Simulation summary

manganese titanium chromium telluride (Mn2TiCrTe6) (R3, no. 146), neutral tellurium-on-manganese antisite defect (next to 6 Te and 1 Ti), 30-atom cell / r²SCAN / density of states within about 0.4 eV of the Fermi level 0.429 states/eV per atom / spin polarisation near the Fermi level 13.90 % / net spin moment of the cell 4.076 μB / largest spin moment on one atom 4.338 μB
Ge7Si4C (Cm), neutral Si-on-Ge antisite (site 5 of 7), 36-atom cell / vdW-DF3-opt2 / density of states within about 0.4 eV of the Fermi level 0.082 states/eV per atom
Ca-Mg-In compound Ca3Mg7In4 (P-1, no. 2), neutral hydrogen interstitial, 28-atom cell / TM / density of states within about 0.4 eV of the Fermi level 0.449 states/eV per atom
Ru-Ir compound Ru3Ir2 (P-6m2, no. 187), substitutional gold impurity at the iridium site (site 1 of 2), 25% Au / HSE06 / density of states within about 0.4 eV of the Fermi level 0.700 states/eV per atom
Cu2Te (C2/m), Bi substituting for Te, 1 in 8 / r2SCAN+D3(BJ) / density of states within about 0.4 eV of the Fermi level 0.251 states/eV per atom
Ta4Mn6NiAu (P-3m1) / HSE06 / density of states within about 0.4 eV of the Fermi level 0.547 states/eV per atom / energy of mixing from Ta2Mn3Au and Ta2Mn3Ni in the P63/mmc structure 4.580 meV/atom
zirconium oxide (Zr3O) (P6_322, no. 182), substitutional bismuth impurity at the zirconium site, 1 in 18 / PBEsol / density of states within about 0.4 eV of the Fermi level 0.697 states/eV per atom
L21 MnRu2Sb / vdW-DF-cx / density of states within about 0.4 eV of the Fermi level 0.564 states/eV per atom / spin polarisation near the Fermi level 89.89 % / largest spin moment on one atom 3.408 μB; vs experiment: ordered moment = 4.4 μB (for Mn, neutron diffraction)
Ir-In compound IrIn5 (Pmma, no. 51), neutral vacant indium site (site 1 of 4), 24-atom cell / PBEsol / density of states within about 0.4 eV of the Fermi level 0.442 states/eV per atom
Ag-Cu-Au-Sn compound AgCuAu2Sn2 (C2/m, no. 12), substitutional indium impurity at the silver site, 1 in 6 / PBEsol / density of states within about 0.4 eV of the Fermi level 0.321 states/eV per atom
Nb3CN2 (R32, no. 155), neutral nitrogen-on-carbon antisite defect, 48-atom cell / r2SCAN+rVV10 / density of states within about 0.4 eV of the Fermi level 0.338 states/eV per atom
Y8GeAs3Te3 (R-3m, no. 166), neutral carbon interstitial, 30-atom cell / PBEsol / density of states within about 0.4 eV of the Fermi level 0.334 states/eV per atom
Zr-Al-Fe-Au compound Zr2AlFe7Au2 (Cmm2, no. 35), close pair / r²SCAN / density of states within about 0.4 eV of the Fermi level 0.656 states/eV per atom / spin polarisation near the Fermi level -32.29 % / net spin moment of the cell 31.87 μB / largest spin moment on one atom 2.725 μB / interaction energy of the pair (negative for attraction) -0.081 eV
Ba2ScP2 (C2/c), neutral P vacancy, 30-atom cell / r²SCAN / density of states within about 0.4 eV of the Fermi level 0.688 states/eV per atom
palladium boride (Pd7B3) (P6_3mc, no. 186), neutral boron interstitial, 40-atom cell / HSE06 / density of states within about 0.4 eV of the Fermi level 0.261 states/eV per atom
Zr-Nb-Fe-Zn compound Zr4Nb2Fe3Zn3 (C2/m, no. 12) / r²SCAN / density of states within about 0.4 eV of the Fermi level 0.710 states/eV per atom / spin polarisation near the Fermi level 20.13 % / largest spin moment on one atom 1.842 μB
lanthanum gallium carbide (La3GaC) (C2/m, no. 12) / TM / density of states within about 0.4 eV of the Fermi level 0.853 states/eV per atom
nickel tin selenide (Ni6SnSe2) (Cm, no. 8) / SOGGA / density of states within about 0.4 eV of the Fermi level 0.738 states/eV per atom
titanium molybdenum carbide (TiMoC2) (R3m, no. 160) / SOGGA / density of states within about 0.4 eV of the Fermi level 0.101 states/eV per atom
LaTiPO (P4/nmm) / PBEsol / density of states within about 0.4 eV of the Fermi level 0.508 states/eV per atom
lanthanum palladium aluminum silicide (La2Pd3AlSi4) (P-4m2, no. 115), neutral lanthanum-on-palladium antisite defect (5-fold site), 30-atom cell / r²SCAN / density of states within about 0.4 eV of the Fermi level 0.382 states/eV per atom
rock-salt ScP (Fm-3m, no. 225), substitutional tellurium impurity at the phosphorus site, 1 in 27 / PBEsol / density of states within about 0.4 eV of the Fermi level 0.151 states/eV per atom
Ba-Pd-Au-Ag compound Ba6PdAu2Ag (R3, no. 146), neutral silver-on-gold antisite defect (next to 6 Ba and 1 Pd), 30-atom cell / HISS / density of states within about 0.4 eV of the Fermi level 0.589 states/eV per atom
calcium carbide (CaC6) (P6_3/mmc, no. 194), substitutional boron impurity at the carbon site, 2.08% B / PBEsol / density of states within about 0.4 eV of the Fermi level 0.197 states/eV per atom
V-Mo-Cr compound V2MoCr (Fm-3m, no. 225), substitutional hafnium impurity at the molybdenum site, 1 in 8 / HSE03 / density of states within about 0.4 eV of the Fermi level 0.866 states/eV per atom
V-Pt-Zn compound VPt14Zn (P4/mmm, no. 123), substitutional nickel impurity at the platinum site (site 1 of 5), 1 in 28 / HISS / density of states within about 0.4 eV of the Fermi level 0.495 states/eV per atom / spin polarisation near the Fermi level -25.36 % / net spin moment of the cell 6.09 μB / largest spin moment on one atom 1.849 μB
tin germanide (Sn3Ge13) (Cm, no. 8), neutral vacant germanium site (site 7 of 13), 48-atom cell / PBEsol (remark: doubtful: a label or description may not fit the structure that was computed) / density of states within about 0.4 eV of the Fermi level 0.185 states/eV per atom
Co13Au2Ni12 (Cm), close pair / optPBE-vdW / density of states within about 0.4 eV of the Fermi level 1.139 states/eV per atom / spin polarisation near the Fermi level -66.11 % / net spin moment of the cell 28.18 μB / largest spin moment on one atom 1.693 μB
Li-Rh-Ga compound Li2RhGa (F-43m, no. 216) / vdW-DF / density of states within about 0.4 eV of the Fermi level 0.314 states/eV per atom
La-Pt-Zn compound La3Pt2Zn4 (C2/m, no. 12), substitutional copper impurity at the platinum site, 1 in 6 / HSE06 / density of states within about 0.4 eV of the Fermi level 0.638 states/eV per atom
Ba-Zn-Al compound BaZn2Al (R3m, no. 160) / PBEsol / density of states within about 0.4 eV of the Fermi level 0.652 states/eV per atom
calcium yttrium tin nitride (CaY2SnN) (P4/mmm, no. 123), neutral calcium-on-yttrium antisite defect, 30-atom cell / r²SCAN / density of states within about 0.4 eV of the Fermi level 0.360 states/eV per atom